DFT-PBEsol predicts that ordered Sc0.6Al0.2Ga0.2N in Imm2, no. 44 has an aggregate shear-wave velocity VS of 5.407 km/s and an elastic-constant Debye temperature TD of 817.6 K.
r2SCAN+SOC gives Bi2ThLi2 in P-3m1, no. 164 an orientationally averaged effective hole mass (harmonic average) of 0.259 m0.
DFT-r2SCAN predicts that VMnInF6 in P312, no. 149 (-1.2% uniaxial strain along [11-20]) has a mean ε_trans of 1.098 %.
BLYP predicts that magnesium aluminate in Cmcm, no. 63 has a computed minimum direct energy gap of 5.520 eV.
DFT-PBEsol gives Ni4SiGe in Pmn21 an elastic-constant Debye temperature TD of 403.4 K.
When unstrained RhTi (P4/mmm) is measured, the volume is 14.60 Å³/atom (diffraction). DFT-r2SCAN gives tetragonal RhTi (+3% uniaxial strain along [001]) an average volume per atom of 14.9 Å3/atom.
DFT-PBEsol gives AlCu4La5 in P4/mmm, no. 123 (remark: doubtful) a DOS near EF (about ±0.2 eV) of 0.877 states/eV per atom.
r2SCAN+D3(BJ) predicts that C11H6ClO3P in P-1 (at 4.5 GPa) (remark: without LO-TO splitting) has a highest Γ-point phonon frequency of 3313 cm⁻¹.
TPSSh predicts that C5FeS5 in C2/c, no. 15 has a computed E_gap of 2.66 eV.
DFT-r2SCAN predicts that CdCu2GeSe2Te2 in Fmm2, no. 42 has a unit-cell edge length a of 8.451 angstrom, a lattice constant b of 8.494 angstrom, a length of lattice vector c of 11.52 angstrom, a density of 5.824 g cm⁻³ and a mean nearest-neighbor separation of 2.501 angstrom.
DFT (LDA) predicts that NbHfC2 in P4/mmm, no. 123 has an average volume per atom of 11.4 Å3/atom.
BEEF-vdW gives Ni5Ge in C2/m (+2% biaxial strain in the (100) plane) a net spin moment of 0.13 μ_B/atom.
Measurements on Rh3SmB (Pm-3m) find a volume of 14.76 Å³/atom (diffraction). SevenNet-l3i5 (machine-learned potential) predicts that perovskite-type Rh3SmB has an average volume per atom of 15.3 Å3/atom.
DFT-r2SCAN gives Pt2Mg4YSr in Amm2, no. 38 (+1% uniaxial strain along [100]) an average volume per atom of 23.1 Å3/atom.
WC predicts that Zn2RbBr5 in C2, no. 5 has a ΔEf of -1.30 eV atom⁻¹.
HISS+SOC predicts that C12Cl8N4S2 in C2/m, no. 12 has a computed E_gap of 1.42 eV.
OFR2 gives sulfur in P3221, no. 154 (at 1.5 GPa) an orientationally averaged effective hole mass (harmonic average) of 1.518 m0.
HSE12s predicts that Zn2MoTi2Zr in Cmmm, no. 65 (+3% uniaxial strain along [001]) has an average volume per atom of 16.8 Å3/atom.
DFT-HSE06 predicts that Al8As3Sb5 in R3m (at 4 GPa) has a computed E_gap of 1.19 eV.
DFT-PBEsol predicts that HfFe4Zr in F-43m (-1% uniaxial strain along [001]) has a DOS near EF (about ±0.2 eV) of 0.878 states/eV per atom, a spin polarisation of the electronic states near the Fermi level of -16.52 %, a maximum site-projected spin moment of 1.688 μ_B, an E_MCA (positive: easy axis, negative: easy plane) of -0.010 meV/atom, a magneto-crystalline anisotropy energy (MAE) per volume (positive values favour an easy axis) of -0.116 MJ/m³ and a mL (most magnetic element) of 0.050 μ_B.
PBEsol+D3 gives ordered Sn1.5Si1.5Pb in P3m1, no. 156 (at 3 GPa) an average volume per atom of 28.7 Å3/atom.
DFT-PBEsol gives ordered Sr0.75Ca0.25NiO2 in Pm, no. 6 a computed E_gap of 0.00 eV.
DFT-PBEsol predicts that Al3Cu7Ru2 in I-4m2, no. 119 (+3% biaxial strain in the (001) plane) has an average volume per atom of 12.4 Å3/atom.
WC gives MnNiSn in F-43m a DOS near EF (about ±0.2 eV) of 0.551 states/eV per atom, an average electron speed at the Fermi level of 4.806 10⁵ m/s, a spin polarisation of the electronic states near the Fermi level of 12.37 % and a maximum site-projected spin moment of 3.163 μ_B.